CoPtAl2 intermetallic (space group Pmc2_1, No. 26) by PET-OMat-S (machine-learned potential) → mean atomic volume 14.0 Å³ per atom
B1 rubidium bromide, -3% uniaxial strain along [001] by GW (G0W0@PBE) → calculated band gap 6.79 eV [expt.: unstrained RbBr (rocksalt, Fm-3m): band gap = 7.4 eV]
ZrTiO4 (space group P2/c) by DFT-PBE → a 5.516 angstrom, unit cell dimension b 5.532 angstrom, cell parameter along the c axis 5.829 angstrom, ρ 4.287 g/cm3, ⟨dNN⟩ 1.962 angstrom, β (conventional cell) 117.8 degrees [expt.: ZrTiO4 (orthorhombic, Pbcn): density = 5.15 g/cm³ (theoretical density from unit cell)]
Mo1 Se1 Te1 (space group P-6m2, No. 187) by optB88-vdW → mean atomic volume 24.3 Å³ per atom
Ge2 Pb1 Si1 (space group Pmm2, No. 25), +1.5% uniaxial strain along [100] by PET-OMAD-S (machine-learned potential) → mean atomic volume 26.2 Å³ per atom
W3Re (space group P2/m), +1% biaxial strain in the (001) plane by DFT-PBE → mean atomic volume 16.0 Å³ per atom
BiRuLa2O6 (bismuth ruthenium lanthanum oxide) (space group R3, No. 146), at 2.5 GPa by vdW-DF-C09 → calculated band gap 0.00 eV
Ta2W2Se5Te3 (space group P3m1) by PBE+SOC → calculated band gap 0.00 eV
caesium dibromochloride (space group P4/mmm, No. 123) by GW (G0W0@PBE) (remark: doubtful: the step to a band edge, which was taken from another method's bands, may not hold here) → calculated smallest direct gap 3.707 eV
HfTaZr2Si4 (hafnium tantalum zirconium silicide) (space group Pmmm, No. 47) by DFT-PBEsol → heat of formation -0.51 eV atom⁻¹
ordered Hf0.25Zr0.75O2 (space group P-42m, No. 111) by DFT-PBE (remark: doubtful: it includes the strain energy of another functional's geometry) → heat of formation -3.41 eV atom⁻¹
ordered Ga0.8Al0.2P (space group I-4, No. 82) by DFT-PBEsol → heat of formation -0.44 eV atom⁻¹
TiGeN2O (space group Cc), +2.25% shear strain between [001] and [100] by GW (G0W0@PBE) → calculated band gap 4.35 eV
rubidium niobate (space group Amm2, No. 38), on the lattice of KNbO3 by DFT-PBEsol (remark: without LO-TO splitting) → ω_max(Γ) 561 1/cm
MnCoNiAl intermetallic (space group P4mm, No. 99) by RPBE → net magnetic moment μ 1.15 μ_B/atom [expt.: MnCoNiAl (alloy, Pm-3m): saturation moment per atom = 1.175 μB (5 K, magnetisation isotherm to 50 kOe)]
Sr2CdWO6 (strontium cadmium tungsten oxide) (space group Imm2, No. 44) by DFT (r2SCAN) → heat of formation -2.57 eV atom⁻¹
B1 lanthanum monoselenide by TPSS → calculated band gap 0.00 eV [expt.: band gap = 0 eV (NaCl type, a metal, no gap)]
gallium monosulfide, ultrathin sheet, +0.8% uniaxial strain along a shortest lattice vector by SCAN → electron affinity χ 3.55 eV
Re1 S2 Se6 W3 (space group Pm, No. 6), +1.5% biaxial strain in the (001) plane by DFT (LDA) → density of states within about 0.4 eV of the Fermi energy 0.221 states/eV per atom
Ba1 F1 I1 (space group F-43m, No. 216) by PBE+D3 → mean atomic volume 36.6 Å³ per atom [expt.: Ba1 F1 I1 (P4/nmm): volume = 28.74 Å³/atom (diffraction)]
Co5C8 (space group F-43m) by DFT-PBEsol → mean atomic volume 10.8 Å³ per atom
MgZnO2 (space group P3m1), P3m1 order with 33% unlike pairs by DFT-PBEsol → total energy with respect to the P3m1 configuration with 17% unlike-atom pairs -3.953 meV per atom
Ge2 O6 Sc1 Ta1 (space group Fm-3m, No. 225) by DFT (LDA) → heat of formation -2.30 eV atom⁻¹
molybdenum(IV) selenide, ultrathin sheet, +1% biaxial strain in its plane by HSE06@PBE → calculated smallest direct gap 1.958 eV